DFT results

LDA run on LiZnP (F-43m) finished: average volume per atom = 14.7 Å^3/atom; vs experiment: volume = 16.08 Å³/atom (diffraction)
r2SCAN run on scheelite LuVO4, -2.4% (110) biaxial strain finished: average volume per atom = 11.0 Å^3/atom; vs experiment: unstrained LuVO4 (I41/amd): volume = 12.80 Å³/atom (298 K, diffraction)
SevenNet-0 (machine-learned potential) run on Pb3Sn3Se2Te4 (C2/m), -1.5% (010) biaxial strain finished: average volume per atom = 31.8 Å^3/atom
rev-vdW-DF2 run on Mo2S3Se (Pm) finished: average volume per atom = 19.1 Å^3/atom
revTPSS run on NbW4VC6 (P-6m2) finished: average volume per atom = 10.3 Å^3/atom
PBEsol run on K2RbScI6 (R3) finished: average volume per atom = 45.5 Å^3/atom
LDA run on Zr4HfRu (P4/mmm) finished: average volume per atom = 19.7 Å^3/atom
PET-OMat-S (machine-learned potential) run on Sr2Au2Zn3Si3 (C2) finished: average volume per atom = 20.5 Å^3/atom
PET-MAD-S 1.6+D3(BJ) (machine-learned potential) run on thorianite (ThO2), -0.75% [111] uniaxial strain finished: average volume per atom = 14.5 Å^3/atom; vs experiment: unstrained ThO2 (Fm-3m): volume = 14.57 Å³/atom (diffraction)
r2SCAN run on RbLiSnCl6 (P312), at 1 GPa finished: average volume per atom = 28.4 Å^3/atom
vdW-DF-cx run on Mo finished: average volume per atom = 15.4 Å^3/atom; vs experiment: volume = 15.58 Å³/atom (diffraction)
r2SCAN run on Na2HgSnSSe3 (Cm) finished: average volume per atom = 29.8 Å^3/atom
HSE06 run on thortveitite-type Sc2Ge2O7 (C2/m), +0.75% (100) biaxial strain finished: average volume per atom = 12.5 Å^3/atom
PBEsol run on PtPd2 (P-3m1) finished: average volume per atom = 14.7 Å^3/atom
PBEsol run on Li6SbO5I (F-43m) finished: average volume per atom = 12.8 Å^3/atom
r2SCAN run on Hg3Zn5S5Se3 (P3m1) finished: average volume per atom = 23.0 Å^3/atom
HSE06 run on Sc3AuIn2 (P4/mmm) (remark: doubtful: it relaxed to a cell whose proportions differ from the given one's by over 8%) finished: average volume per atom = 21.6 Å^3/atom
r2SCAN run on L12 Mn3Pt, +1.2% [110] uniaxial strain finished: average volume per atom = 15.2 Å^3/atom; vs experiment: unstrained Mn3Pt (Pm-3m): volume = 14.08 Å³/atom (diffraction)
LDA run on Ti2Au2C (R-3m) finished: average volume per atom = 13.9 Å^3/atom
optPBE-vdW run on Y3LuO6 (P3m1) finished: average volume per atom = 13.6 Å^3/atom
HISS+SOC run on AgSnSb (F-43m), +1.5% uniaxial strain along [001] finished: average volume per atom = 26.3 Å^3/atom
rev-vdW-DF2 run on γ′-GaSe (R-3m), at 3 GPa finished: average volume per atom = 23.1 Å^3/atom; vs experiment: GaSe (P63/mmc) at ambient pressure: volume = 24.24 Å³/atom (diffraction)
OFR2 run on Mg2Sc2Ni (I4/mmm), +1% (001) biaxial strain finished: average volume per atom = 19.9 Å^3/atom
PET-OMat-S (machine-learned potential) run on Ba4Mg2AgAuSn4 (Imm2) finished: average volume per atom = 34.3 Å^3/atom